Simulation summary

[GW (G₀W₀@r2SCAN)] lithium oxide(001) surface (#136), 4.6 Å film: theoretical bandgap = 5.3 eV [experiment: bulk Li2O (Fm-3m): optical gap = 6.6 eV (optical absorption)]
[r²SCAN] ZrTiTe3 (P21/m): density of states within about 0.2 eV of the Fermi energy = 0.478 states/eV per atom
[HSE06] Cs₂GeSeTe(010) surface (#11), 6.6 Å film: theoretical E_g (direct) = 2.300 eV
[r²SCAN] CuF3 (P6322), neutral Cu vacancy, 24-atom cell, Cu-rich (remark: doubtful): formation energy = 6.1 eV
[LDA] D03 Fe3Co (Fm-3m): total magnetic moment per atom = 2.2 μ_B/atom [experiment: Fe3Co (phase not stated): saturation moment per atom = 2.5 μB (approximate peak value of Fe-Co alloys near this composition)]
[HSE06] CeZn₂Al₂ (#139): total magnetic moment per atom = 0.2 μ_B/atom
[r²SCAN] AgAlSiO₄ (#82), Sn substituting for Al (SnAl), 1 in 5: lattice parameter a = 5.041 angstrom, unit cell dimension c = 7.727 angstrom, mean dopant–neighbour distance over the 4 closest atoms = 2.053 angstrom, atomic volume change ΔΩ/Ω_0 = 3.465 %
[r2SCAN+D3(BJ)+SOC] TiPo(11-20) surface (#194), 7.4 Å film: density of states within about 0.4 eV of the Fermi energy = 0.920 states/eV per atom